[DFT (r2SCAN)] LiPr2C2N4F3 (C2/c): dν/dP of the highest-wavenumber mode = 6.0 cm-1/GPa, Grueneisen coefficient of the highest-lying vibrational mode = 0.28, smallest Gruneisen parameter of phonon modes at 50 cm-1 and above = -0.05, bulk modulus B = 98 GPa
[DFT (r2SCAN)] omega-phase titanium: dν/dP of the highest-wavenumber mode = 2.7 cm-1/GPa, Grueneisen coefficient of the highest-lying vibrational mode = 1.18, smallest Gruneisen parameter of phonon modes at 50 cm-1 and above = 1.04, bulk modulus B = 103 GPa [experiment: bulk modulus 107 GPa (equation of state from high pressure-temperature diffraction)]
[DFT (r2SCAN)] Sm3Li4Ge4 (Immm): dν/dP of the highest-wavenumber mode = 8.0 cm-1/GPa, Grueneisen coefficient of the highest-lying vibrational mode = 1.10, smallest Gruneisen parameter of phonon modes at 50 cm-1 and above = 1.0, bulk modulus B = 63 GPa
[r²SCAN+U] YFe2O4 (C2/m): dν/dP of the highest-wavenumber mode = 5.7 cm-1/GPa, Grueneisen coefficient of the highest-lying vibrational mode = 1.37, smallest Gruneisen parameter of phonon modes at 50 cm-1 and above = -0.1, bulk modulus B = 159 GPa